Crystal  Symmetry  Case  Theory  Remark  Result  measured
strontium iridium palladium oxide (SrIrPdO6)  P312, trigonal  -  DFT-r2SCAN  -  theoretical Eg 0.38 eV  -
CO2  R-3c, rhombohedral  under 2 GPa pressure  r2SCAN+D3(BJ)  -  cell volume per atom 12.2 Å3/atom  CO2 (Pa-3) at ambient pressure: volume = 14.82 Å³/atom (150 K, diffraction)
Ta-Mn-Au compound TaMnAu6  C2/m, monoclinic  -  DFT-r2SCAN  -  bulk modulus B0 164 GPa  -
Rb2NiF5  P4/mmm  spins alternating (100) planes  DFT-r2SCAN  -  mass per unit volume 3.764 g cm⁻³; mean nearest-neighbour distance 2.122 Å  -
indium gallium aluminum nitride (In3GaAl2N6)  Pm, monoclinic  ordered Pm structure with 38% unlike-atom pairs  DFT-HSE06  doubtful: it includes the strain energy of another functional's geometry  E_rel (reference: Pm ordering, 50% unlike pairs) 0.007 meV atom⁻¹  -
mercury cadmium telluride (Hg2Cd3Te5)  R3m, rhombohedral  (11-20) plane strained biaxially by +1%  PET-OMAD-S (machine-learned potential)  -  energy relative to the unstrained structure 1.312 meV atom⁻¹; mean biaxial stress (tension positive) 0.610 GPa  -
Nb2NiSb  P21/m  -  DFT-PBEsol  -  ΔEf -0.20 eV/atom  -
CNNbV  C2/m, monoclinic  -  DFT-r2SCAN  -  ΔEf -0.93 eV/atom  -
lithium silver gallium selenide (LiAgGa2Se4)  I-4, tetragonal  -  r2SCAN+D3(BJ)  -  theoretical Eg 1.86 eV  Li0.5Ag0.5GaSe2 (alloy, I-42d): band gap = 2.2 eV
indium scandium nitride (InSc3N4)  Imm2, orthorhombic  -  DFT-HSE06  -  theoretical Eg 2.65 eV  -
sodium aluminum selenide (NaAlSe2)  I4/mcm, tetragonal  -  DFT-r2SCAN  -  second-order elastic constant C33 117.5 GPa; second-order elastic constant C44 16.46 GPa; Poisson's ratio from the Hill-averaged bulk and shear moduli 0.315  -
Ir6SnGe  I-42m  -  DFT-r2SCAN  -  cell volume per atom 15.0 Å3/atom  -